formula & symmetry & case & method & remark & result & expt. \\
\hline
rock-salt InN & Fm-3m & F substituting for N, 6.25% F & r2SCAN meta-GGA & - & a-axis length 4.712 Å; average distance from the impurity site to the 6 nearest atoms 2.469 Å; relative change in volume per atom 3.255 % & - \\
CdTe & Pmmn & Mg substituting for Cd ($\mathrm{Mg_{Cd}}$) (site 2 of 2), 1 of 12 replaced & r2SCAN meta-GGA & - & a-axis length 4.620 Å; unit cell dimension b 14.31 Å; c-axis length 6.904 Å; average distance from the impurity site to the 4 nearest atoms 2.813 Å; relative change in volume per atom -0.530 % & - \\
Ti$_{2}$GaN MAX phase & - & Ru substituting for Ga ($\mathrm{Ru_{Ga}}$), 1 of 8 replaced & r2SCAN meta-GGA & - & a-axis length 2.994 Å; c-axis length 13.22 Å; average distance from the impurity site to the 12 nearest atoms 2.861 Å; relative change in volume per atom -0.538 % & - \\
Rb$_{2}$KNbO$_{4}$ & I-42m & - & r2SCAN meta-GGA & - & a-axis length 5.698 Å; c-axis length 11.56 Å & - \\
Ag$_{2}$InSe$_{2}$S & Cc & - & r2SCAN meta-GGA & - & a-axis length 7.247 Å; unit cell dimension b 12.66 Å; c-axis length 7.180 Å; density 5.521 g/cm³; average nearest-neighbor distance 2.512 Å; angle between the a and c axes of the conventional cell 108.1 deg & - \\
tilasite (CaMgAsO$_{4}$F) & - & Na substituting for Ca ($\mathrm{Na_{Ca}}$), 1 of 4 replaced & HSE06 hybrid DFT & - & a-axis length 6.770 Å; unit cell dimension b 8.975 Å; c-axis length 7.185 Å; average distance from the impurity site to the 7 nearest atoms 2.529 Å; relative change in volume per atom 1.292 % & - \\
Sc$_{5}$Ga$_{3}$ & C2/m & - & DFT (PBEsol) & - & a-axis length 7.990 Å; unit cell dimension b 13.84 Å; c-axis length 5.865 Å & - \\
Ca$_{3}$Au$_{8}$Si$_{3}$ & P-1 & Cu substituting for Au ($\mathrm{Cu_{Au}}$) (site 4 of 4), 1 of 16 replaced & DFT (PBEsol) & - & a-axis length 4.463 Å; unit cell dimension b 8.205 Å; c-axis length 8.407 Å; average distance from the impurity site to the 11 nearest atoms 2.837 Å; relative change in volume per atom -1.004 % & - \\
Chevrel-phase KMo$_{6}$S$_{8}$ & - & Cl substituting for S ($\mathrm{Cl_{S}}$) (3-fold site), 1 of 16 replaced & r2SCAN meta-GGA & - & a-axis length 9.372 Å; c-axis length 11.69 Å; average distance from the impurity site to the 3 nearest atoms 2.473 Å; relative change in volume per atom 0.506 % & - \\
PuRhGa & P31m & - & DFT (PBEsol) & not the ground state & a-axis length 6.945 Å; c-axis length 3.932 Å & - \\
Ag2V3S6Te & P-62m & - & r2SCAN meta-GGA & - & a-axis length 5.531 Å; c-axis length 8.043 Å; density 5.366 g/cm³; average nearest-neighbor distance 2.400 Å; minimum nearest-neighbour distance 2.338 Å & a = 5.535, c = 8.025 Å (293 K, diffraction) \\
CsClF$_{6}$ & R-3m & - & r2SCAN meta-GGA & - & a-axis length 5.684 Å; c-axis length 15.05 Å; density 3.340 g/cm³; average nearest-neighbor distance 1.975 Å; minimum nearest-neighbour distance 1.799 Å & - \\
ordered Hf$_{0.5}$Zr$_{0.375}$Ti$_{0.125}$ & Pmn2$_{1}$ & Na substituting for Zr ($\mathrm{Na_{Zr}}$) (site 1 of 2), 1 of 12 replaced & r2SCAN meta-GGA & - & a-axis length 10.09 Å; unit cell dimension b 6.374 Å; c-axis length 5.523 Å; average distance from the impurity site to the 12 nearest atoms 3.179 Å; relative change in volume per atom 0.090 % & - \\
Ti3Ge & Pm-3n & Sb substituting for Ge, 1 in 8 & r2SCAN meta-GGA & - & a-axis length 5.055 Å; average distance from the impurity site to the 12 nearest atoms 2.892 Å; relative change in volume per atom 1.325 % & - \\
LiNbO3-type ZnSnO3 & R3c & H substituting for O, 1 in 24 & r2SCAN meta-GGA & - & a-axis length 5.281 Å; c-axis length 14.09 Å; average distance from the impurity site to the 4 nearest atoms 2.251 Å; relative change in volume per atom 1.262 % & - \\
hP12-WB$_{2}$ & - & Au substituting for W ($\mathrm{Au_{W}}$), 6.25% Au-doped & r2SCAN meta-GGA & - & a-axis length 3.017 Å; c-axis length 14.06 Å; average distance from the impurity site to the 10 nearest atoms 2.488 Å; relative change in volume per atom 1.149 % & - \\